{"compound": "niobium titanium nitride (Nb3TiN4)", "space_group": "P-6m2, No. 187", "method": "DFT-PBE", "lattice parameter a [Å]": 2.948, "unit-cell edge length c [Å]": 11.33}
{"compound": "calcium copper oxide (CaCu2O3)", "space_group": "Pmmn, No. 59", "method": "DFT-PBE", "lattice parameter a [Å]": 4.143, "lattice parameter b [Å]": 10.13, "unit-cell edge length c [Å]": 3.674, "observed": "a = 9.946, b = 4.079, c = 3.46 Å (on the paper's own axes)"}
{"compound": "Y2CsCAs", "space_group": "P4mm, No. 99", "system": "N dopant on a C site (NC), 1/6 substitution", "method": "DFT-PBEsol", "lattice parameter a [Å]": 4.729, "unit-cell edge length c [Å]": 7.420, "average of the 4 shortest interatomic distances from the doping site [Å]": 2.386, "change in cell volume per atom [%]": -1.249}
{"compound": "magnesium lutetium sulfide (MgLu2S4)", "space_group": "I41/amd, No. 141", "system": "Cd dopant on a Mg site (CdMg), 1/4 substitution", "method": "DFT-PBEsol", "lattice parameter a [Å]": 7.699, "unit-cell edge length c [Å]": 10.88, "average of the 4 shortest interatomic distances from the doping site [Å]": 2.517, "change in cell volume per atom [%]": 0.666}
{"compound": "CsCl-type RhY", "method": "DFT-PBEsol", "lattice parameter a [Å]": 3.382, "observed": "a = 3.41 Å (CsCl type, 298 K)"}
{"compound": "tin germanide (SnGe9)", "space_group": "R3m, No. 160", "system": "Ga dopant on a Sn site (GaSn), 1/4 substitution", "method": "DFT-PBEsol", "lattice parameter a [Å]": 4.050, "unit-cell edge length c [Å]": 49.98, "average of the 4 shortest interatomic distances from the doping site [Å]": 2.429, "change in cell volume per atom [%]": -1.465}
{"compound": "L12 CuAu3", "method": "DFT-r2SCAN", "lattice parameter a [Å]": 4.013, "D_calc [g/cm^3]": 16.81, "mean nearest-neighbour distance [Å]": 2.838, "shortest interatomic contact [Å]": 2.838, "observed": "a = 3.965 Å (diffraction)"}
{"compound": "In4GaAlN6", "space_group": "P3m1", "method": "DFT (LDA)", "lattice parameter a [Å]": 3.373, "unit-cell edge length c [Å]": 16.58}